{"formula": "tetragonal BaPbSn2O6 (barium lead tin oxide)", "sg": "P4/mmm, tetragonal", "xc": "HSE06@PBE", "calculated minimum direct band gap [eV]": 3.566}
{"formula": "cubic Ti2MoAl intermetallic", "sg": "Fm-3m, cubic", "xc": "GGA-PBEsol", "remark": "without LO-TO splitting", "maximum zone-center phonon frequency (no LO-TO splitting) [cm⁻¹]": 340}
{"formula": "trigonal Ge2Sc2Te5", "sg": "P-3m1, trigonal", "case": "biaxially strained by +2.4% in the (0001) plane", "xc": "LDA", "ΔE vs. the undeformed cell [meV/atom]": 8.882, "average in-plane stress (tensile positive) [GPa]": 2.113}
{"formula": "CoCuAl5", "sg": "Cm", "case": "+1% biaxial strain in the (010) plane", "xc": "EAM (force field)", "ΔE vs. the undeformed cell [meV/atom]": 1.455, "average in-plane stress (tensile positive) [GPa]": 1.507}
{"formula": "cubic MnZn intermetallic", "sg": "Pm-3m, cubic", "case": "biaxially strained by +1% in the (110) plane", "experimental value": "unstrained MnZn (Pm-3m): volume = 14.47 Å³/atom (diffraction)", "xc": "r²SCAN", "remark": "doubtful", "volume [Å^3/atom]": 14.6}
{"formula": "trigonal S5SeSn6", "sg": "P-3m1, trigonal", "xc": "MACE-MPA-0 (machine-learned potential)", "Hill-averaged shear modulus GH [GPa]": 20.47, "Hill-averaged Young's modulus [GPa]": 54.68, "elastic modulus C11 [GPa]": 81.39, "elastic modulus C12 [GPa]": 37.09, "elastic modulus C13 [GPa]": 47.80, "elastic modulus C33 [GPa]": 71.67}
{"formula": "tetragonal In", "sg": "I4/mmm, tetragonal", "experimental value": "volume = 26.14 Å³/atom (diffraction)", "xc": "SCAN", "volume [Å^3/atom]": 25.9}
{"formula": "monoclinic Ge8SSe4Te3", "sg": "Pm, monoclinic", "case": "[010] axis strained uniaxially by +3%", "xc": "rev-vdW-DF2", "largest Ge–ligand distance in the first coordination shell [Å]": 3.096, "mean lateral strain ε_lat [%]": -1.067}
{"formula": "In2SeS", "case": "sheet", "xc": "GGA-PBEsol", "remark": "doubtful", "ionisation energy [eV]": 6.10}
{"formula": "HfTaSn2S8 (hafnium tantalum tin sulfide)", "case": "two-dimensional (2D) nanosheet, ε_biax = -1.5% in plane", "xc": "PET-OMat-S (machine-learned potential)", "ΔE vs. the undeformed cell [meV/atom]": 4.580, "mean in-plane stress (σxx + σyy)/2 (negative in compression) [N/m]": -1.280}
{"formula": "trigonal CdHgZn2S4 (cadmium mercury zinc sulfide)", "sg": "P3m1, trigonal", "case": "biaxially strained by +1% in the (0001) plane", "xc": "PET-OMAD-S (machine-learned potential)", "ΔE vs. the undeformed cell [meV/atom]": 1.542, "average in-plane stress (tensile positive) [GPa]": 1.079}
{"formula": "B3PAs2", "sg": "Imm2", "case": "+2.4% biaxial strain in the (100) plane", "xc": "PET-MAD-S 1.6 (machine-learned potential)", "remark": "without LO-TO splitting", "maximum zone-center phonon frequency (no LO-TO splitting) [cm⁻¹]": 711}